Computed values

Task: estimate the SevenNet-0 (machine-learned potential) result for intermetallic IrCoAl2 (space group Fm-3m, no. 225).
Answer: formation energy per atom -0.81 eV atom⁻¹

Task: estimate the DFT (PBE) result for In3AlN3As (space group Pmmm, no. 47).
Answer: formation energy per atom 0.27 eV atom⁻¹

Task: estimate the DFT (PBE) result for ordered Sn0.2Si0.8C (space group R3m, no. 160).
Answer: formation energy per atom 0.05 eV atom⁻¹

Task: estimate the DFT (PBE) result for intermetallic Ho4Co3Ga16 (space group P4/mmm, no. 123).
Answer: formation energy per atom -0.50 eV atom⁻¹

Task: estimate the DFT (PBEsol) result for ordered In0.25Al0.25Ga0.5As0.5P0.5 (space group Pm, no. 6).
Answer: formation energy per atom -0.32 eV atom⁻¹

Task: estimate the DFT (PBE) result for the tantalum niobium titanium nitride TaNb2TiN4 (space group R3m, no. 160).
Answer: formation energy per atom -1.16 eV atom⁻¹

Q: What does WC give for intermetallic Ni2CuSn (space group F-43m, no. 216)?
A: The formation energy per atom is -0.02 eV atom⁻¹.

Q: What does DFT (PBE) give for In4Ga2As3Sb3 (space group P3m1)?
A: The formation energy per atom is -0.16 eV atom⁻¹.

Q: What does SCAN give for AlSi2Se6 (space group C222, no. 21) (remark: doubtful: it includes the strain energy of another functional's geometry)?
A: The formation energy per atom is -0.25 eV atom⁻¹.

As measured, Cu3AsSe3 (phase not stated) has a formation enthalpy of -151.5 kJ/mol (298 K, EMF).
Task: estimate the r2SCAN meta-GGA result for Cu3AsSe3 (space group R3c, no. 161).
Answer: formation energy per atom -0.12 eV atom⁻¹

Q: What does DFT-LDA give for ordered Sn0.5Si1.5GeC (space group P3m1, no. 156)?
A: The formation energy per atom is 0.38 eV atom⁻¹.

Task: estimate the DFT (PBEsol) result for ordered Al0.2Sc0.8N (space group I4/m, no. 87).
Answer: formation energy per atom -1.87 eV atom⁻¹

Task: estimate the DFT (PBE) result for ordered SrHf0.5Ti0.5O3 (space group Pmm2, no. 25) (remark: doubtful: it includes the strain energy of another functional's geometry).
Answer: formation energy per atom -3.32 eV atom⁻¹

Q: What does r2SCAN meta-GGA give for ordered Hf0.5Zr0.5N (space group P-6m2, no. 187)?
A: The formation energy per atom is -1.96 eV atom⁻¹.

Measurements on AuSn (P63/mmc) find a formation enthalpy of -30.5 kJ/mol (at 273 K, by metal solution calorimetry).
Task: estimate the rSCAN result for delta-AuSn (space group P63/mmc, no. 194) (remark: doubtful: it includes the strain energy of another functional's geometry).
Answer: formation energy per atom -0.13 eV atom⁻¹

Q: What does r2SCAN meta-GGA give for B4AlNP4 (space group R3m)?
A: The formation energy per atom is -0.65 eV atom⁻¹.

Task: estimate the DFT (PBEsol) result for SrCaZr2O6 (space group P4/mmm).
Answer: formation energy per atom -3.30 eV atom⁻¹

Task: estimate the SevenNet-0 (machine-learned potential) result for the cadmium tin oxide CdSnO3 (space group C2/m, no. 12).
Answer: formation energy per atom -1.39 eV atom⁻¹

Q: What does DFT-LDA give for ordered Zn0.25Cd0.75O (space group I4mm, no. 107) (remark: doubtful: it includes the strain energy of another functional's geometry)?
A: The formation energy per atom is -0.91 eV atom⁻¹.

Q: What does DFT (PBEsol) give for the copper lanthanum telluride CuLaTe2 (space group R-3m, no. 166)?
A: The formation energy per atom is -0.75 eV atom⁻¹.

Task: estimate the PET-OMat-S (machine-learned potential) result for B2NP (space group Pmm2, no. 25) (remark: doubtful: it includes the strain energy of another functional's geometry).
Answer: formation energy per atom -0.26 eV atom⁻¹

Task: estimate the SevenNet-0 (machine-learned potential) result for Sr2GeTe3 (space group P-3m1, no. 164).
Answer: formation energy per atom -1.15 eV atom⁻¹

Task: estimate the PET-MAD-S 1.6 (machine-learned potential) result for the scandium yttrium nitride Sc2YN3 (space group P-3m1, no. 164).
Answer: formation energy per atom -2.10 eV atom⁻¹

Task: estimate the r2SCAN meta-GGA result for HfZr2SiO8 (space group Amm2, no. 38).
Answer: formation energy per atom -3.37 eV atom⁻¹

Task: estimate the DFT (PBE) result for AlGaBi2 (space group P4/mmm).
Answer: formation energy per atom 0.18 eV atom⁻¹

Q: What does DFT (PBEsol) give for ordered In0.25Al0.5Ga0.25As0.75Sb0.25 (space group P1, no. 1)?
A: The formation energy per atom is -0.26 eV atom⁻¹.

Task: estimate the rev-vdW-DF2 result for HfSiTe (space group P4/nmm, no. 129).
Answer: formation energy per atom -0.77 eV atom⁻¹

Q: What does AM05 give for ordered InP0.25As0.75 (space group R3m, no. 160) (remark: doubtful: it includes the strain energy of another functional's geometry)?
A: The formation energy per atom is -0.20 eV atom⁻¹.

Q: What does MS2 give for the calcium silver arsenide CaAgAs (space group P-62m, no. 189) (remark: doubtful: it includes the strain energy of another functional's geometry)?
A: The formation energy per atom is -0.79 eV atom⁻¹.

Q: What does DFT (PBE) give for intermetallic LiAgGa2 (space group Fm-3m, no. 225)?
A: The formation energy per atom is -0.18 eV atom⁻¹.

Q: What does LAK give for ordered Si0.375Ge0.625 (space group Pmm2, no. 25) (remark: doubtful: it includes the strain energy of another functional's geometry)?
A: The formation energy per atom is 0.04 eV atom⁻¹.

Task: estimate the PBE+D3(BJ) result for BeTiN2 (space group P-6m2) (remark: doubtful).
Answer: formation energy per atom -0.40 eV atom⁻¹